1. CuNi₃(1 1 1) surface (No. 221), t_film = 8.1 Å: r2SCAN meta-GGA (remark: doubtful) magnetic moment per atom 0.5 μ_B/atom
2. tetragonal germanium dioxide(1 1 0) surface, t_film = 15.7 Å: AM05 (remark: doubtful: it includes the strain energy of another functional's geometry) surface formation energy 1.0 J m-2
3. half-Heusler MnPtSb(1 1 0) surface, t_film = 6.6 Å: BLYP calculated band gap 0.0 eV
4. tetragonal lead titanate (No. 99): GGA-PBE (remark: doubtful: it relaxed to a cell whose proportions differ from the given one's by over 8%) cell volume per atom 14 Å³ per atom [experiment: volume 12.63 Å³/atom (diffraction)]
5. Ti₃Sn₂Sb₂(1 1 0) surface (No. 12), t_film = 8.0 Å: GGA-PBEsol density of electronic states g(E) within roughly 0.2 eV on either side of the Fermi level 0.944 states/eV per atom
6. In₃GaSe₃S (No. 156), neutral vacancy on the Ga sublattice, supercell of 32 atoms: r2SCAN+D4 (remark: doubtful) total spin magnetic moment of the cell 1 Bohr magnetons
7. LaB₂O₄Br (No. 2): GGA-PBEsol heat of formation -2.7 eV per atom
8. 2H-WS2 (P63/mmc), neutral H interstitial, 24-atom cell, W-rich: r2SCAN+D3(BJ) E_f 1.8 eV
9. tetragonal γ-lithium aluminate(0 0 1) surface, t_film = 4.7 Å: GGA-PBE mean distance to the closest neighbouring atom 1.739 Å, slab thickness between the outermost nuclei 3.352 Å, min. internuclear distance 1.675 Å
10. WMo₃Se₄Te₄ (No. 156), I-on-Te substitution (site 1 of 4), 1/12 substitution: PET-OMat-S+D3(BJ) (machine-learned potential) ΔE_sub 0.4 eV
11. ScAl₄InN₆ (No. 8): GGA-PBE conduction-band effective mass 0.72 m_0
12. Ru2SnSeS2 (Pc), (010) surface, 18.1 Å film: GGA-PBEsol surface formation energy 1.1 J m-2
13. Mg₄Ag₃Au (No. 229), neutral Mg on the Ag site, supercell of 64 atoms: GGA-PBEsol density of electronic states g(E) within roughly 0.4 eV on either side of the Fermi level 0.285 states/eV per atom
14. TiSnSi₂O₈ (No. 6): GGA-PBEsol conduction-band effective mass 0.94 m_0
15. InGaAlSb3 (Cm), (010) surface, 19.9 Å film: MACE-MPA-0 (machine-learned potential) surface formation energy 0.4 J m-2
16. InAlAsBi (R3m), (11-20) surface, 11.2 Å film: r2SCAN meta-GGA calculated min. direct gap 0.710 eV